DFT results

With EAM (force field), we obtain for Fe$_2$Ni$_9$Pt (P4/mmm, No. 123) a C$_{44}$ of 116.6 GPa, a ν (Hill average) of 0.323, a longitudinal sound speed in the polycrystalline material of 5.111 km s⁻¹, a transverse elastic wave velocity in the polycrystal of 2.614 km s⁻¹ and a Debye temperature from elastic wave velocities of 390.2 K.
With DFT-r2SCAN, we obtain for AuInSb$_2$ (P-4m2, No. 115) (remark: without LO-TO splitting) a highest Γ-point phonon frequency of 163 cm-1.
Calculations on TaMoSe4 (P-6m2) (+2.4% uniaxial strain along [1-100]) with PBE+D3(BJ) yield a density of states within about 0.2 eV of the Fermi energy of 0.435 states/eV per atom, an elastic strain energy of 5.480 meV per atom and a uniaxial stress σ (positive in tension) of 3.584 GPa.
With rev-vdW-DF2, we obtain for BaSnO2 (P4mm) a density of 6.471 g/cm3, an average distance from each atom to its closest neighbor of 2.354 Å, an a-axis length of 4.317 Å, a c of 3.966 Å and a ⟨d$_{NN}$⟩ (Ba site, 4-fold coordination) of 2.690 Å.
With EAM (force field), we obtain for AgMo$_2$Pt (Pmm2, No. 25) a mean atomic volume of 16.7 Å³ per atom.
Calculations on Na2KS3 (Amm2) (+2.25% uniaxial strain along [100]) with HSE06@PBE yield a calculated energy gap of 2.16 eV.
With DFT-PBE, we obtain for CuGeSTe (R3m, No. 160) a density of states within about 0.2 eV of the Fermi energy of 0.405 states/eV per atom and a Fermi velocity averaged over the Fermi surface of 6.967 10⁵ m/s.
Calculations on HfTi2Nb2N5 (R3m) (-3% uniaxial strain along [11-20], other dimensions held) with DFT-r2SCAN yield an average distance from each atom to its closest neighbor of 2.141 Å, a shortest bond length from N to its first coordination sphere of 2.090 Å and a longest N–neighbour distance in the first coordination sphere of 2.224 Å.
Calculations on KNiO$_9$P$_3$ (R3, No. 146) (+1.5% isotropic strain within the (11-20) plane) with DFT-PBE yield a mean atomic volume of 15.6 Å³ per atom. As measured, unstrained KNiO9P3 (R3) has a volume of 14.58 Å³/atom (diffraction).
Calculations on NbWSe3Te (P3m1) (-1.5% biaxial strain in the (0001) plane) with DFT (LDA) yield a density of states within about 0.2 eV of the Fermi energy of 0.788 states/eV per atom.
Calculations on ordered K$_{0.5}$Li$_{0.5}$Ge (Imm2, No. 44) with DFT-PBEsol (remark: without LO-TO splitting) yield a highest Γ-point phonon frequency of 314 cm-1.
With DFT-PBE, we obtain for TlInAsBr (Fmmm) a density of states within about 0.2 eV of the Fermi energy of 0.167 states/eV per atom.